Simulation summary

Cu3GaN (space group Pm-3m), at 10 GPa | PET-OMAD-S (machine-learned potential) | volume: 11.3 A^3/atom
Lu<sub>2</sub>Pd<sub>2</sub>Sn (space group P4/mbm, tetragonal) | PET-OMat-S (machine-learned potential) | volume: 21.1 A^3/atom
Ge<sub>3</sub>Si<sub>2</sub>Sn (space group Imm2, orthorhombic), -1% axial strain in the [001] direction | PBEsol | volume: 23.4 A^3/atom
K<sub>2</sub>NbS<sub>6</sub>Ta (space group P4/m, tetragonal), under an applied pressure of 6 GPa | PBE | volume: 21.0 A^3/atom
AgAlMo2O8 (space group P2) | PET-MAD-S 1.6 (machine-learned potential) | volume: 11.1 A^3/atom
HfO<sub>4</sub>Si (space group Fmmm, orthorhombic), -0.8% axial strain in the [010] direction | MACE-MPA-0 (machine-learned potential) | volume: 23.9 A^3/atom [lab value: unstrained HfO4Si (I41/amd): volume = 10.73 Å³/atom (diffraction)]
HfO<sub>4</sub>V (space group Pc, monoclinic), under an applied pressure of 7.5 GPa | MACE-MPA-0 (machine-learned potential) | volume: 10.6 A^3/atom
CdO<sub>3</sub>Zn<sub>2</sub> (space group Cm, monoclinic), +1.5% axial strain in the [100] direction | CHGNet 0.3.0 (machine-learned potential) | volume: 13.9 A^3/atom